First-principles data

compound, space group, system, method, result, observed
In4GeO3, "I4/mmm, No. 139", -, PBEsol, volume per atom 16.4 Å³/atom, -
MnFe2Pt2Pd5, "P4mm, No. 99", "-2.4% biaxial strain in (001), no Poisson relaxation", LDA, calculated electronic band gap 0.00 eV, -
Ge6STe5, "C2/m, No. 12", -, PBEsol, formation energy from the elements -0.11 eV atom⁻¹, -
V4FeO4, "I4/m, No. 87", -, r2SCAN, formation energy from the elements -1.47 eV atom⁻¹, -
TiMn4Mo, "F-43m, No. 216", -, PET-OMat-S (machine-learned potential), lowest optical-branch frequency at the BZ center (negative for an imaginary mode) 121.3 1/cm, -
Ni4In5, "I4/mmm, No. 139", -, MACE-MPA-0 (machine-learned potential), formation energy from the elements 0.21 eV atom⁻¹, -
RbLaS2, "R-3m, No. 166", -, PBEsol, electron effective mass m* 0.64 m0, -
Cd2ZnSb2, "P3m1, No. 156", -, optB88-vdW, volume per atom 26.1 Å³/atom, -
GaAl4N2P3, I-4m2, -, PBEsol, reflectivity R(λ = 589 nm) 28.12 %; optical constant n at 589 nm 3.227; absorption index k at 589 nm 0.301; optical constant n at 193 nm 2.169; absorption index k at 193 nm 2.549, -
BiTe, Fm-3m, -0.75% biaxial strain in the (001) plane, OFR2, average DOS within approximately ±0.2 eV of the Fermi level 0.774 states/eV per atom; average electron speed at the Fermi level 11.87 10⁵ m/s; strain energy 1.699 meV/atom; ⟨σ∥⟩ (tension positive) -1.142 GPa, -
cubic antiperovskite Ca3GeO, Pm-3m, -, HSE06, calculated electronic band gap 0.50 eV, "Ca3GeO (Imma): optical gap = 0.8 eV (from a Tauc plot for a direct gap, at room temperature, by diffuse reflectance, on a pressed powder)"
Mn4Co8ZnIn3, Pm-3m, -, PBEsol, calculated electronic band gap 0.00 eV, -